Calculated properties

Crystal; Symmetry; System; Method; Volume [Å³ per atom]; experiment
Cs2NaCeF6; Fm-3m; -; r2SCAN+U; 19.5; -
KNi4Sc16Ge4Te16; P-6m2; -; r2SCAN+rVV10; 26.4; -
TaMo2O6; P42nm; -; r2SCAN+U; 11.8; -
Ag2 Cd1 Ge1 S4; No. 33; -; DFT-r2SCAN; 23.1; -
Al1 Cu1 Zn2; No. 25; -; DFT-r2SCAN; 13.6; -
S1 Sb2 Sc2 Sr1 Zr2; No. 139; -; DFT-r2SCAN; 24.1; -
Ag1 Cu1 Na2 Pd1 Pt1; No. 2; -; DFT-r2SCAN; 17.6; -
Li2GdScNb20O32; P1; -; DFT-HSE06; 12.8; -
Bi32 Cu23 Eu1 La23 Zn1; No. 1; -; r2SCAN+rVV10; 25.2; -
B3 Na1 Ta1; No. 166; -; r2SCAN+rVV10; 11.5; -
Pd2S; P-3m1; -; DFT-r2SCAN; 15.7; -
Cs2SnF4; Aea2; no spin; DFT-r2SCAN; 25.4; -
Bi2 O12 P3 Rb3; No. 230; -; DFT-r2SCAN; 14.9; -
Cr1 Mg1 Mo1 O4; No. 5; -; DFT-r2SCAN; 10.9; -
Pb1 S2 Sn1; No. 6; -; vdW-DF3-opt2; 25.1; -
Hf7 N12 Sc4; No. 12; -; DFT-r2SCAN; 11.9; -
Fe3 Mg2 Ni9 P7; No. 11; -; DFT-r2SCAN; 11.9; -
Ba1 Sc2 Te4; No. 62; -; r2SCAN+rVV10; 31.9; -
Ba2 Hf1 S4; No. 139; -; r2SCAN+rVV10; 27.3; -
Pd1 Ru1; No. 166; -; DFT-r2SCAN; 14.2; -
iron(II) telluride; No. 67; -; DFT-r2SCAN; 26.7; FeTe (P63/mmc): volume 17.67 Å³/atom (diffraction)
Mg1 Pd3 Te4; No. 164; -; DFT-PBEsol; 22.1; -
thorium(IV) sulfide; No. 194; -; HSE06+D3; 26.4; ThS2 (Pnma): volume 22.25 Å³/atom (diffraction)
Li3LuCl6; C2; -; DFT-r2SCAN; 21.7; -
germanium diselenide; No. 137; -; HSE06+D3; 24.5; -
F8 Sb1 Sc1; No. 12; -; DFT-r2SCAN; 17.3; -
C13 Ta15; No. 71; -; DFT-r2SCAN; 11.7; -
Ge2As2O7; P-1; -; DFT-r2SCAN; 15.9; -
Ta4W4InSe; I4mm; -; DFT-PBEsol; 17.9; -
Cs1 S6 Sc3 Th2; No. 166; -; DFT-r2SCAN; 22.6; -
β-V2O5; P21/m; -; r2SCAN+U+rVV10; 11.1; V2O5 (Pmmn): volume 12.65 Å³/atom (diffraction)
Ba2 O7 Ra2; No. 12; -; r2SCAN+rVV10; 18.2; -